Calculated properties

r²SCAN predicts that Ca<sub>2</sub>MnO<sub>3</sub> (Immm) (uniaxial ε_[010] = +3.6%, ε<sub>⊥</sub> = 0) has a maximum local spin moment of 4.505 Bohr magnetons, an E<sub>strain</sub> of 9.839 meV atom⁻¹ and a tension-positive uniaxial stress of 6.666 GPa.
HSE06+D3(BJ) gives VHf<sub>2</sub>SSe<sub>5</sub> (Cm) (at the lattice parameters of VPt<sub>2</sub>SSe<sub>5</sub>) a maximum local spin moment of 1.364 Bohr magnetons.
LDA gives KWOsO<sub>6</sub> (P312) a maximum local spin moment of 1.252 Bohr magnetons.
r²SCAN gives Sr2CoAl2O6 (C2/m) a maximum local spin moment of 2.702 Bohr magnetons.
PBEsol+SOC gives BaMoPO₆ (P312, No. 149) a maximum local spin moment of 0.778 Bohr magnetons and a maximum absolute site-resolved orbital moment m<sub>orb</sub> of 0.004 Bohr magnetons.
PBEsol+U predicts that brannerite UTi<sub>2</sub>O<sub>6</sub> has a maximum local spin moment of 2.011 Bohr magnetons.
rev-vdW-DF2 predicts that HoSCl (Pmmn) (+1.5% uniaxial strain along [001], other dimensions held) has a maximum local spin moment of 3.757 Bohr magnetons and a tension-positive uniaxial stress of 0.346 GPa.
LDA gives Cs3FeO4 (I4/mmm) a maximum local spin moment of 2.462 Bohr magnetons.
HSE06 gives NiRuF<sub>6</sub> (P312) (uniaxial ε_[1-100] = -3%, ε<sub>⊥</sub> = 0) a maximum local spin moment of 1.798 Bohr magnetons.
PBEsol+SOC gives Li5RuO4 (C2/m) a maximum local spin moment of 2.134 Bohr magnetons and a maximum absolute site-resolved orbital moment m<sub>orb</sub> of 0.096 Bohr magnetons.
LDA predicts that Rb<sub>2</sub>MnFeC<sub>6</sub>N<sub>6</sub> (Fm-3m) has a maximum local spin moment of 4.724 Bohr magnetons.
PBEsol predicts that Cu<sub>2</sub>MnSiS<sub>3</sub>Se (Cm) has a maximum local spin moment of 4.112 Bohr magnetons.
r²SCAN gives VIn<sub>3</sub>O<sub>6</sub> (R3) (antiferromagnetic order between adjacent (10-11) planes) a maximum local spin moment of 1.802 Bohr magnetons.
PBEsol gives Co<sub>2</sub>PdSiO<sub>4</sub> (Fmm2) (biaxially strained by -3% in the (001) plane) a maximum local spin moment of 2.256 Bohr magnetons, an E<sub>strain</sub> of 9.041 meV atom⁻¹ and a ⟨σ<sub>∥</sub>⟩ (tension positive) of -4.295 GPa.
r2SCAN+rVV10 predicts that sodium hexafluoroiridate(IV) (Na<sub>2</sub>IrF<sub>6</sub>) (P-31m) (at a pressure of 2.5 GPa) has a maximum local spin moment of 0.601 Bohr magnetons.
r²SCAN gives La3FeAl2O9 (Cmmm) (+1.6% uniaxial strain along [010]) a maximum local spin moment of 4.125 Bohr magnetons, an E<sub>strain</sub> of 2.686 meV atom⁻¹ and a tension-positive uniaxial stress of 4.975 GPa.
PBEsol predicts that K<sub>2</sub>H<sub>4</sub>CoSe<sub>2</sub>O<sub>10</sub> (P-1) (at the lattice parameters of K<sub>2</sub>H<sub>4</sub>CoS<sub>2</sub>O<sub>10</sub>) has a maximum local spin moment of 2.561 Bohr magnetons and an optical transition energy (median) of 8.243 eV.
HSE06 predicts that U3ReO12 (Im-3m) (+1.5% biaxial strain in the (110) plane) has a maximum local spin moment of 0.319 Bohr magnetons.
LDA gives manganese selenide (MnSe) (P-3m1) (biaxially strained by +2% in the (0001) plane) a maximum local spin moment of 4.295 Bohr magnetons.
LDA gives defect chalcopyrite manganese gallium selenide (uniaxial strain ε = -0.5% along [001]) a maximum local spin moment of 4.242 Bohr magnetons. Experimentally, unstrained MnGa2Se4 (I-4) has an ordered moment of 4.8 μB (for Mn, neutron powder diffraction at 4.2 and 3 K).
r2SCAN+D3(BJ)-ATM predicts that C10H12Br2CuN4O2 (P-1) (at 1 GPa) has a maximum local spin moment of 0.557 Bohr magnetons.
SCAN+rVV10 gives CsRb<sub>2</sub>RhO<sub>4</sub> (I-4m2) a maximum local spin moment of 0.930 Bohr magnetons.
HSE06 predicts that Ca2CrSbO6 (C2/m) (spins 120° spiral) has a maximum local spin moment of 2.824 Bohr magnetons and a ΔE relative to the FM-initialised state of 3.661 meV per Cr atom. Experiment gives Ca2CrSbO6 (P21/c) an ordered moment of 2.564 μB (for Cr, 2 K, neutron powder diffraction).
PBEsol predicts that a 2D slab of copper(II) chloride (CuCl<sub>2</sub>) (uniaxial strain of +2.4% in the sheet plane, transverse to the shortest primitive vector, no Poisson relaxation) has a maximum local spin moment of 0.464 Bohr magnetons, an E<sub>strain</sub> of 0.333 meV atom⁻¹ and a 2D uniaxial stress σ (positive in tension) of 0.222 N/m.